Calculated properties

Sc2HfN3 [C2/m]
functional: r2SCAN
remark: 100% if the elements aren't told apart
share of the equilibrium shape on its main form of face: 67 %

YAM [P2<sub>1</sub>/c, #14]
functional: r2SCAN
remark: −1.40 eV on another face
adsorption energy of H2O by r2SCAN: -1.18 eV

Ca<sub>2</sub>O<sub>4</sub>V [I4/mmm, #139]
functional: r2SCAN+U
volume: 12.1 Å³/atom

SiZr<sub>3</sub> [P4<sub>2</sub>/n, #86], (110) surface
functional: r2SCAN
remark: on the second side of (110), next to Zr
barrier to splitting adsorbed H2 in r2SCAN: 0.04 eV
energy of H2's fragments side by side in r2SCAN: -2.11 eV
transition-state energy for splitting H2 in r2SCAN: -0.35 eV

stannite copper cadmium tin selenide, face: (0 0 1)
functional: r2SCAN
share of the equilibrium shape on {001}: 30.2 %

In2SeS [Pmn21]
functional: HSE06
calculated least direct gap: 2.13 eV
calculated band gap with spin-orbit coupling: 1.53 eV

Mn5Si3-type Si<sub>3</sub>Y<sub>5</sub>, (0001) surface
functional: r2SCAN
adsorption energy of whole CH4 in r2SCAN: -0.29 eV

double perovskite IrLa<sub>2</sub>LiO<sub>6</sub>
functional: r2SCAN
energy to give off O2: 3.58 eV per molecule
mass that the first step gives off as O2: 7.0 %

VF4 [P21/c]
functional: r2SCAN
volume: 12.8 Å³/atom
measured: volume = 12.83 Å³/atom (diffraction)

Ag<sub>7</sub>Ga<sub>8</sub>LiO<sub>16</sub> [P1, #1], (10-2) surface
functional: r2SCAN
surface energy: 1.04 J/m2

Al<sub>4</sub>La [I4/mmm, #139]
functional: r2SCAN+rVV10
magnetic moment: 0.00 μB/atom

PZT 75/25 [Pm, #6], start: r²SCAN
functional: GW (G0W0 from r2SCAN)
calculated band gap: 4.27 eV

Ti4CN3 [Pm-3m]
functional: LDA
shear modulus: 220 GPa
Young's modulus: 535 GPa

PbPd<sub>4</sub>Sb<sub>3</sub> [P-6m2, #187], (10-12) surface
functional: r2SCAN
surface energy: 0.76 J/m2

cobalt distannide [C2/m, #12]
functional: r2SCAN
largest atomic moment: 0.96 μB
magnetisation: 0.12 T
size of the spin polarisation at Fermi level: 37 %
lead of parallel spins over the best other order: 17 meV per magnetic atom

As<sub>4</sub>Se<sub>8</sub>Si [P-4, #81]
functional: r2SCAN+rVV10
magnetic moment: 0.00 μB/atom